DFT results

Calculations on BaSrYAsO6 in No. 216 with DD-PBE0 yield a calculated energy band gap of 6.38 eV.

With MGGAC, we obtain for CaClI in C2/m (+3% uniaxial strain along [001], other dimensions held) a calculated energy band gap of 5.25 eV.

Calculations on Sr2HgO3 in No. 166 with DSH yield a calculated energy band gap of 4.91 eV.

Calculations on ordered Mg0.25Zn0.75O in No. 166 (at 2 GPa) with TASK yield a calculated energy band gap of 3.21 eV. Experiment gives Mg0.25Zn0.75O (alloy, P63mc) a band gap of 3.83 eV (film, optical absorption).

With hybrid DFT (HSE06), we obtain for Al3BP3Sb in No. 156 (at 6 GPa) a calculated energy band gap of 0.00 eV.

Calculations on Ti2IrPtGe2 in P-4m2 with hybrid DFT (HSE06) yield a calculated energy band gap of 0.00 eV.

Calculations on Co3Si in No. 221 with BLYP yield a calculated energy band gap of 0.00 eV. Experiment gives Co3Si (phase not stated) a band gap of 0 eV (metallic, no gap).

Calculations on CaRhGa in No. 129 with hybrid DFT (HSE06) yield a calculated energy band gap of 0.00 eV.